{"compound": "Zn2CdMgO4", "space_group": "R3m", "system": "+0.75% biaxial strain in the (11-20) plane", "method": "MACE-MPA-0+D3(BJ) (machine-learned potential)", "average volume per atom [Å3/atom]": 13.2}
{"compound": "VWO4", "space_group": "Pmma", "system": "no spin", "method": "RPBE", "remark": "doubtful: it includes the strain energy of another functional's geometry", "total energy referenced to the ferromagnetically initialised calculation [meV per V atom]": 271.9}
{"compound": "MgSrO2", "space_group": "R-3m", "method": "DFT (r2SCAN)", "theoretical energy gap [eV]": 4.20}
{"compound": "ScSbSeTe2", "space_group": "R3m", "system": "-3% biaxial strain in the (0001) plane", "method": "PBE+D3(BJ)", "remark": "doubtful", "DOS near EF (about ±0.2 eV) [states/eV per atom]": 0.042}
{"compound": "Al2InScO6", "space_group": "R3", "method": "hybrid DFT (HSE06)", "theoretical energy gap [eV]": 5.21}
{"compound": "Sn3Cu2Au", "space_group": "Cm", "method": "DFT (r2SCAN)", "theoretical energy gap [eV]": 0.00}
{"compound": "L11 CoPt", "space_group": "R-3m", "method": "vdW-DF-cx", "remark": "not the ground state", "magnetic moment per atom [μB/atom]": 0.00, "experiment": "CoPt (tetragonal, P4/mmm): saturation moment per atom 1.18 μB"}
{"compound": "W3MoO12", "space_group": "P4/mmm", "method": "DFT (r2SCAN)", "remark": "doubtful", "mh* (harmonic average over directions) [m_0]": 1.713}
{"compound": "zinc blende cadmium(II) selenide", "method": "GW (G0W0 from PBE)", "theoretical energy gap [eV]": 1.16, "experiment": "band gap 1.7 eV (zincblende, 300 K)"}
{"compound": "Al2CrMn", "space_group": "Fm-3m", "method": "DFT (LDA)", "single-crystal elastic constant C12 [GPa]": 143.6, "single-crystal elastic constant C44 [GPa]": 125.9, "largest local spin magnetic moment μ_spin [Bohr magnetons]": 2.145, "Poisson's ratio (Hill)": 0.302, "polycrystalline longitudinal sound velocity [km/s]": 7.093, "transverse elastic wave velocity in the polycrystal [km/s]": 3.776}
{"compound": "Zn3Cd4MgO8", "space_group": "Pm", "system": "+2.4% uniaxial strain along [001], other dimensions held", "method": "DFT (PBEsol)", "theoretical min. direct gap [eV]": 0.193}
{"compound": "WSTe", "space_group": "R3m", "system": "+2.25% shear strain between [0001] and [1-100]", "method": "PET-OMAD-S+D3(BJ) (machine-learned potential)", "ΔE vs. the undeformed cell [meV/atom]": 1.674, "shear stress σs [GPa]": 1.190}
{"compound": "Mo2WN3", "space_group": "P6_3/mmc", "system": "at 7.5 GPa", "method": "MACE-MPA-0 (machine-learned potential)", "average volume per atom [Å3/atom]": 9.8}
{"compound": "PtNa2H6", "space_group": "Fm-3m", "method": "DFT (PBEsol)", "Poisson's ratio (Hill)": 0.228, "polycrystalline longitudinal sound velocity [km/s]": 3.299, "transverse elastic wave velocity in the polycrystal [km/s]": 1.958, "ΘD (elastic) [K]": 294.2}
{"compound": "CsCl-type nickel monoaluminide", "method": "PET-MAD-S 1.6 (machine-learned potential)", "average volume per atom [Å3/atom]": 11.7, "experiment": "volume 11.96 Å³/atom (diffraction)"}
{"compound": "Sr2RuNbO6", "space_group": "P4/mmm", "system": "+1.6% biaxial strain in the (110) plane, other dimensions held", "method": "DFT (PBE)", "average nearest-neighbor distance [Å]": 2.156, "d_min(Nb–first shell) [Å]": 1.979, "longest Nb–neighbour distance in the first coordination sphere [Å]": 2.033}
{"compound": "Ga3SbAs2", "space_group": "P3m1", "method": "DFT (PBEsol)", "E_form [eV atom⁻¹]": -0.22}
{"compound": "ZnScInO4", "space_group": "R3m", "system": "at 12 GPa", "method": "DFT (LDA)", "mh* (harmonic average over directions) [m_0]": 1.815}
{"compound": "VTaO4", "space_group": "Cmmm", "method": "DFT (r2SCAN)", "DOS near EF (about ±0.2 eV) [states/eV per atom]": 0.325, "degree of spin polarisation around EF [%]": 99.99, "largest local spin magnetic moment μ_spin [Bohr magnetons]": 1.836}
{"compound": "Ge4SSe2Te", "space_group": "Pm", "method": "rev-vdW-DF2", "lattice constant a [Å]": 4.439, "unit cell dimension b [Å]": 3.920, "c-axis length [Å]": 11.09, "mass per unit volume [g/cm^3]": 5.234, "average nearest-neighbor distance [Å]": 2.558, "β (conventional cell) [deg]": 90.53}
{"compound": "SbVC2", "system": "sheet", "method": "HSEsol", "theoretical min. direct gap [eV]": 1.978}
{"compound": "Zn2Pb2TeSe3", "space_group": "Fmm2", "method": "DFT (LDA)", "average volume per atom [Å3/atom]": 29.3}
{"compound": "L12 FeNi3", "space_group": "Pm-3m", "method": "DFT (PBE)", "magnetic moment per atom [μB/atom]": 1.20, "experiment": "saturation moment per atom 1.183 μB (magnetic induction)"}
{"compound": "tin(IV) oxide", "space_group": "C222_1", "method": "RPBE+D3", "E_form [eV atom⁻¹]": -1.21, "experiment": "SnO2 (rutile, P42/mnm): formation enthalpy -138.8 kcal/mol"}